Simulation summary

formula; space group; case; functional; remark; result; expt.
marcasite-type RuAs2; Pnnm; +1% biaxial strain in the (001) plane; DFT-PBE; without LO-TO splitting; maximum zone-center phonon frequency (no LO-TO splitting) 284 cm⁻¹; -
TaN; P63mc; -; DFT-PBEsol; -; ΔEf -0.88 eV per atom; TaN (phase not stated): formation enthalpy -252.3 kJ/mol (298 K)
Fe4Co3Pd; P4/mmm; -; PET-OMat-S (machine-learned potential); -; "isotropic shear modulus μ (Hill approximation) 45.21 GPa; VRH Young's modulus 124.6 GPa; second-order elastic constant C11 185.7 GPa; second-order elastic constant C12 161.4 GPa; second-order elastic constant C13 163.8 GPa; second-order elastic constant C33 179.2 GPa"; -
trigonal Te; -; -1% biaxial strain in the (0001) plane; DFT-r2SCAN; -; volume per atom 35.5 Å^3/atom; unstrained Te (P3221): volume 33.77 Å³/atom (diffraction)